Calculated properties

PET-MAD-S 1.6+D3(BJ) (machine-learned potential) run on cubic perovskite CsPbI3 finished: volume per atom = 50.0 Å3/atom [measured: CsPbI3 (Pnma): volume = 47.46 Å³/atom (295 K, diffraction)]
PBE run on ZnSn3S4 (space group R-3m) finished: volume per atom = 22.8 Å3/atom
PBE run on MgZnW2O8 (space group No. 3) finished: volume per atom = 11.4 Å3/atom
GFN1-xTB (tight binding) run on In4AsN3 (space group No. 215), +0.75% uniaxial strain along [111] finished: volume per atom = 19.4 Å3/atom
MACE-MPA-0 (machine-learned potential) run on CuCd5O6 (space group No. 157) finished: volume per atom = 16.1 Å3/atom
rev-vdW-DF2 run on ZnGeO2 (space group C2/m) finished: volume per atom = 12.0 Å3/atom
r2SCAN run on HfTiC2 (space group Cm) finished: volume per atom = 11.4 Å3/atom
PBE run on NbMoGe2Si2 (space group No. 6), -0.75% biaxial strain in the (001) plane finished: volume per atom = 15.6 Å3/atom
Tersoff (force field) run on SiGe (space group No. 8) finished: volume per atom = 21.3 Å3/atom
PBEsol run on HfZr3O8 (space group Pmm2), -2.4% uniaxial strain along [010] finished: volume per atom = 10.9 Å3/atom
SevenNet-0 (machine-learned potential) run on MnNiAl4 (space group No. 139) finished: volume per atom = 15.4 Å3/atom
MACE-MPA-0+D3(BJ) (machine-learned potential) run on HfZrTiSiO8 (space group P2), -1% biaxial strain in the (100) plane finished: volume per atom = 12.0 Å3/atom
rev-vdW-DF2 run on AlB7Sb8 (space group Pmm2) finished: volume per atom = 23.9 Å3/atom
SevenNet-0+D3(BJ) (machine-learned potential) run on MgPbN2 (space group P3m1), at 12 GPa finished: volume per atom = 13.8 Å3/atom
rev-vdW-DF2 run on SnTe2 (space group P-3m1) finished: volume per atom = 32.7 Å3/atom
MACE-MPA-0 (machine-learned potential) run on ScInN2 (space group No. 25), +0.75% biaxial strain in the (001) plane finished: volume per atom = 12.3 Å3/atom
CHGNet 0.3.0 (machine-learned potential) run on PdAuSn2 (space group No. 164), -1% uniaxial strain along [0001] finished: volume per atom = 22.1 Å3/atom
PET-OMAD-S (machine-learned potential) run on PbGeCSi (space group P3m1), -2.4% biaxial strain in the (0001) plane finished: volume per atom = 19.0 Å3/atom
revPBE+D3(BJ) run on AgBiSeTe (space group R3m), -1.2% biaxial strain in the (11-20) plane finished: volume per atom = 30.7 Å3/atom
PET-OMAD-S (machine-learned potential) run on Cu6InSn (space group No. 123) finished: volume per atom = 13.7 Å3/atom
optB88-vdW run on SnGe7 (space group Amm2), +1% uniaxial strain along [100] finished: volume per atom = 26.2 Å3/atom
PET-OMAD-S (machine-learned potential) run on Mo5As4 (space group I4/m) finished: volume per atom = 16.5 Å3/atom
PET-OMAD-S+D3(BJ) (machine-learned potential) run on Si2GeO6 (space group No. 21), at 10 GPa finished: volume per atom = 13.3 Å3/atom
LDA run on HfW3Mo2N6 (space group No. 12), at 6 GPa finished: volume per atom = 9.8 Å3/atom